At the r2SCAN level, C5Si3TaTi in P3m1 (remark: without LO-TO splitting) shows an ω_max(Γ) of 808 1/cm. According to TASK, LaRbSeTe in R3m has a harmonic average of the effective mass of holes over crystal directions of 0.759 m_e. At the r2SCAN level, AlN6Sc2Y3 in P3m1 shows an average electron effective mass of 0.26 m_e. According to PBEsol, fcc Al (+1.12% shear strain between [001] and [110]) has a DOS within ~0.2 eV of E_F of 0.385 states/eV per atom, an average electron speed at the Fermi level of 14.86 10⁵ m/s, an isotropically averaged Drude plasma energy of 12.38 eV, a direction-averaged ρλ of 5.127 10⁻¹⁶ Ω m², an elastic strain energy of 0.397 meV/atom and a shear component of the stress tensor of 0.525 GPa. As measured, unstrained Al (Fm-3m) has a plasma energy of 15.2 eV (from fit of measured dielectric function to free-electron model, optical) and a product of resistivity and mean free path of 7.6 10⁻¹⁶ Ω m² (single crystal, by Fuchs' model, residual resistivity against thickness). According to PBE0, Bi2O2Se in I4/mmm has a calculated smallest direct gap of 2.825 eV. According to optPBE-vdW, In2SnTe5 in P1 has an enthalpy of formation of -0.2 eV atom⁻¹. At the vdW-DF2 level, Al4Ni in R-3m (remark: doubtful: it relaxed to a cell whose proportions differ from the given one's by over 8%) shows a volume of 16 A^3/atom. At the r²SCAN+D3(BJ) level, rhombohedral BaBiO3 in R-3 (-1.6% uniaxial strain along [0001]) shows an elastic strain energy of 1.768 meV/atom and a stress along the uniaxial loading direction (positive for tension) of -2.174 GPa. At the r2SCAN level, As4Mg2PbSi in I-4 shows a crystal density of 4.623 g/cm3, an average nearest-neighbor distance ⟨d_NN⟩ of 2.469 Å, a unit-cell parameter a of 6.018 Å, a cell length c of 11.58 Å and an average nearest-neighbor distance at the 4-coordinate Pb site of 2.713 Å. At the r2SCAN level, HfGeN2O in I4mm shows an enthalpy of formation of -1.4 eV atom⁻¹. At the SevenNet-0 (machine-learned potential) level, IrNiSi2Zr in I-4m2 shows a C44 of 41.82 GPa, a polycrystalline Poisson's ratio ν (Hill average) of 0.396, a longitudinal wave speed c_L in a polycrystal of 5.235 km s⁻¹, a polycrystalline transverse sound velocity of 2.173 km s⁻¹ and an elastic Debye temperature θ_D of 297.7 K. At the PBEsol level, Hg3S8Zn5 in P3m1 (remark: without LO-TO splitting) shows an ω_max(Γ) of 335 1/cm. At the PBEsol level, wurtzite ZnO in P63mc (-0.75% biaxial strain in the (10-10) plane) (remark: without LO-TO splitting) shows an ω_max(Γ) of 533 1/cm. In the lab, unstrained ZnO (P63mc) shows a highest zone-centre phonon of 551.7 cm⁻¹ (single crystal, 10 K, inelastic neutron scattering). At the rVV10 level, Al2BrITe2 in Cm (remark: doubtful) shows an average electron effective mass of 0.36 m_e. At the PBEsol on HSE06 bands + SOC level, B3InN4 in Cm shows a spherically averaged electron mobility μ_n (300 K) of 110.0 cm² V⁻¹ s⁻¹, an electron mobility at 300 K averaged over directions in the strained plane of 83.94 cm² V⁻¹ s⁻¹, an out-of-plane electron mobility at 300 K under in-plane strain of 162.2 cm² V⁻¹ s⁻¹, a directionally averaged hole mobility at 300 K of 12.99 cm² V⁻¹ s⁻¹, a hole mobility at 300 K averaged over directions in the strained plane of 18.04 cm² V⁻¹ s⁻¹ and a μ_h (300 K, perpendicular to the strained plane) of 2.885 cm² V⁻¹ s⁻¹. At the r2SCAN level, As3Ga3InSb in Pm shows a volume of 26 A^3/atom.